{"formula": "L12 Ni3Pt", "sg": "Pm-3m", "case": "(111) surface, 8.4 Å film", "xc": "DFT (PBE)", "surface energy [J/m²]": 1.74}
{"formula": "rhombohedral ordered InSe0.5S0.5", "sg": "R3m", "xc": "PBE+D3", "mean electron effective mass [electron masses]": 0.11}
{"formula": "trigonal In2GaAs2Sb", "sg": "P-3m1", "case": "neutral antimony monovacancy, biaxial ε_∥ = -0.8%, (0001) plane in the ordered lattice's basis, cell size 24 atoms", "xc": "r2SCAN meta-GGA", "density of states within about 0.4 eV of the Fermi level [states/eV per atom]": 0.389}
{"formula": "monoclinic ordered Hf0.5Zr0.5Br4", "sg": "P2", "case": "tellurium replacing bromine (site 2 of 4), substitution level 1/32", "xc": "PET-OMat-S+D3(BJ) (machine-learned potential)", "substitution energy [eV]": 2.92}
{"formula": "gold (Au)", "case": "substitutional aluminum atom, substitution level 1/27", "xc": "DFT (PBEsol)", "remark": "doubtful", "density of states within about 0.4 eV of the Fermi level [states/eV per atom]": 0.253}
{"formula": "FeB-type titanium monosilicide", "sg": "Pnma", "case": "(001)-oriented surface, slab thickness = 12.5 Å", "xc": "WC", "work function [eV]": 4.10}
{"formula": "Ba", "sg": "Im-3m", "measured": "volume = 63.44 Å³/atom (300 K, diffraction)", "xc": "PET-OMat-S (machine-learned potential)", "volume [Å³ per atom]": 63.9}
{"formula": "rhombohedral TlVC2", "sg": "R3m", "case": "neutral carbon monovacancy (3-fold site), calculated in a cell of 28 atoms", "xc": "BLYP", "remark": "doubtful: the moment doesn't fit the electron count, so bands are partly filled on this k-mesh", "net spin moment of the cell [μB]": 1.106, "largest spin moment on one atom [μB]": 0.286}